According to r²SCAN, TlTmS<sub>2</sub> (space group R-3m, No. 166) has an enthalpy of formation of -1.73 eV atom⁻¹.
According to r2SCAN+rVV10, BaZnO<sub>2</sub> (space group P3<sub>1</sub>21, No. 152) has an enthalpy of formation of -2.31 eV atom⁻¹.
At the r²SCAN level, Ta<sub>3</sub>S<sub>2</sub> (space group Aem2, No. 39) shows an enthalpy of formation of -0.88 eV atom⁻¹.
At the HSE06+D3 level, AlOCl (space group Pmmn, No. 59) shows an enthalpy of formation of -2.57 eV atom⁻¹. In the lab, it shows a formation enthalpy of -2.746 eV/atom (powder, 298 K, solution calorimetry).
At the optB86b-vdW level, LiSbTeO<sub>6</sub> (space group P312, No. 149) shows an enthalpy of formation of -1.42 eV atom⁻¹.
At the r²SCAN level, NaCl-type ThSb shows an enthalpy of formation of -1.10 eV atom⁻¹.
According to r²SCAN, Rh<sub>2</sub>InSn<sub>3</sub> (space group Cmmm, No. 65) has an enthalpy of formation of -0.38 eV atom⁻¹.
At the PBE level, WAs (space group P4/nmm, No. 129) shows an enthalpy of formation of 0.12 eV atom⁻¹.